We ran vdW-DF-cx on Zn2PBr [R3m, #160] (+3.38% shear strain between [11-20] and [1-100]) and found that its ΔE vs. the undeformed cell is 2.308 meV/atom and its τ is 0.900 GPa.
When ZnPtZr2 [P4mm, #99] is calculated with PBE, the V/N is 18.9 Å3/atom.
We ran PBE+D3(BJ) on 3R-molybdenum diselenide (+1% biaxial strain in the (0001) plane) and found that its calculated minimum direct band gap is 1.439 eV. When unstrained MoSe2 (P63/mmc) is measured, the smallest direct gap is 1.47 eV (single crystal, optical absorption).
When beta-MgPd3 [Pm-3m, #221] is calculated with revPBE, the DOS near EF (about ±0.2 eV) is 0.950 states/eV per atom.
When Nb4AsP3 [C2] (-3% biaxial strain in the (001) plane) is calculated with LDA, the V/N is 15.0 Å3/atom.
When Nb3ZrSi4 [Pm, #6] is calculated with PET-MAD-S 1.6 (machine-learned potential), the enthalpy of formation is -0.74 eV/atom.
We ran MACE-MPA-0 (machine-learned potential) on TiHfPb2O6 [Fm-3m, #225] (+2% biaxial strain in the (001) plane) and found that its ΔE vs. the undeformed cell is 10.15 meV/atom and its average in-plane stress (tensile positive) is 5.861 GPa.
When Ge2SbBiTe5 [P3m1, #156] is calculated with rev-vdW-DF2, the crystal density is 6.702 g cm⁻³, the average distance from each atom to its closest neighbor is 3.017 Å, the cell parameter a is 4.302 Å, the cell length c is 17.22 Å and the mean distance d_avg of the 6 nearest atoms from the Bi site is 3.166 Å.
When Ti11MgSi8 [P4/m, #83] is calculated with PBEsol, the DOS near EF (about ±0.4 eV) is 0.751 states/eV per atom.
We ran MACE-MPA-0 (machine-learned potential) on Sn2Cu3Ag3 [Pmm2, #25] (+1% biaxial strain in the (001) plane) and found that its V/N is 17.2 Å3/atom.
When Si3GeSn2 [Cm, #8] is calculated with LDA, the V/N is 23.8 Å3/atom.
When Bi2OsFeI2 [P2/m, #10] (+3% biaxial strain in the (100) plane) is calculated with SevenNet-0 (machine-learned potential), the ΔE vs. the undeformed cell is 4.974 meV/atom and the average in-plane stress (tensile positive) is 0.944 GPa.
When 15R-zinc sulfide (+0.5% uniaxial strain along [1-100]) is calculated with PBE, the calculated minimum direct band gap is 2.019 eV. Experimentally, unstrained ZnS (zincblende, F-43m) has a band gap of 3.54 eV (300 K, direct).
We ran Stillinger-Weber (force field) on Zn5S2SeTe2 [C2221, #20] and found that its bulk elastic modulus is 82 GPa.
We ran vdW-DF2 on In3P2As [I-4m2, #119] (remark: doubtful) and found that its elastic constant C44 is 31.17 GPa, its Hill-averaged Poisson ratio is 0.260, its Vickers hardness (empirical model) is 3.606 GPa, its longitudinal wave velocity of the polycrystalline aggregate is 4.087 km/s, its transverse acoustic velocity vT in polycrystalline form is 2.327 km/s and its elastic-constant Debye temperature TD is 247.2 K.
We ran PBE+U on double perovskite barium manganese tungstate [Fm-3m, #225] and found that its enthalpy of formation is -2.79 eV/atom.
When CaPbTi2O6 [P4/mmm] (at 2 GPa) is calculated with PBEsol, the V/N is 11.6 Å3/atom.
We ran PBEsol on NbZrSr2O6 [Pmm2, #25] (on the lattice of Sr2ZrPbO6) and found that its DOS near EF (about ±0.2 eV) is 0.250 states/eV per atom.
When ordered GaP0.5As0.5 [P3m1, #156] is calculated with LDA, the directionally averaged hole effective mass (harmonic mean) is 0.175 m_e.
We ran PBE on AlGa5P4As2 [P3m1, #156] and found that its lowest zone-centre optic mode frequency (negative when imaginary) is 41.57 1/cm.
When Pt3PdGeSi3 [Pm] (+0.5% biaxial strain in the (010) plane) is calculated with PET-MAD-S 1.6 (machine-learned potential), the V/N is 15.4 Å3/atom.
When PbGa2Te4 [I-4m2] is calculated with PBEsol, the V/N is 30.8 Å3/atom.
We ran PBEsol on Bi (bismuth) [C2/m, #12] and found that its DOS near EF (about ±0.2 eV) is 0.545 states/eV per atom and its average electron speed at the Fermi level is 11.62 10⁵ m/s.
When Ru6LuYC4 [P6/mmm, #191] is calculated with r2SCAN, the calculated electronic band gap is 0.00 eV.